When Hf1 Sb1 in No. 221 is calculated with CHGNet 0.3.0 (machine-learned potential), the atomic volume is 22.4 Å³ per atom.
When Mg1 O6 Zn5 in No. 156 (-3% uniaxial strain along [1-100]) is calculated with GGA-PBEsol, the a is 3.186 Å, the c-axis length is 15.71 Å, the density is 5.263 g cm⁻³, the average nearest-neighbor distance is 1.967 Å, the min. O–1NN distance is 1.952 Å and the d_max from O to its first coordination shell is 1.978 Å.
When Pt1 S8 Sn2 Ti1 in No. 10 (-1.5% uniaxial strain along [100]) is calculated with PBE+D3(BJ), the electronic density of states near the Fermi level (within about 0.4 eV) is 0.161 states/eV per atom, the energy relative to the unstrained structure is 1.925 meV per atom and the stress along the uniaxial loading direction (positive for tension) is -1.870 GPa.
When L12 TiPt3 in Pm-3m is calculated with GGA-PBE, the atomic volume is 15.4 Å³ per atom. When it is measured, the volume is 14.80 Å³/atom (diffraction).
When Co1 Cu1 Ru1 in No. 44 (on the lattice of RuIrCo) is calculated with GGA-PBE, the net magnetic moment μ is 0.59 Bohr magnetons per atom.
We ran PBE0@PBE on Hf1 O4 Zr1 in No. 65 (-1.5% biaxial strain in the (001) plane) and found that its theoretical band-gap energy is 6.51 eV.
We ran PBEsol+D3 on F2 Hg1 in No. 136 (remark: doubtful: it relaxed to a cell whose proportions differ from the given one's by over 8%; without LO-TO splitting) and found that its highest phonon wavenumber at q = 0 (without LO–TO splitting) is 458 cm-1.
When tetragonal CsAuCl3 perovskite is calculated with GGA-PBEsol, the a is 7.322 Å, the c-axis length is 10.83 Å, the density is 4.991 g cm⁻³, the average nearest-neighbor distance is 2.592 Å, the min. Au–1NN distance is 2.294 Å and the d_max from Au to its first coordination shell is 2.333 Å. Experiment gives it a = 7.495, c = 10.88 Å (tetragonal distorted perovskite, powder X-ray diffraction).